DFT results

LiBGeO4 (I-4, tetragonal), +3% shear strain between [110] and [001] by PBE => static dielectric constant ε0 6.7 [measured: unstrained LiBGeO4 (I-4): static permittivity 6.28 (polycrystal, 97% dense, Hakki-Coleman microwave resonator)]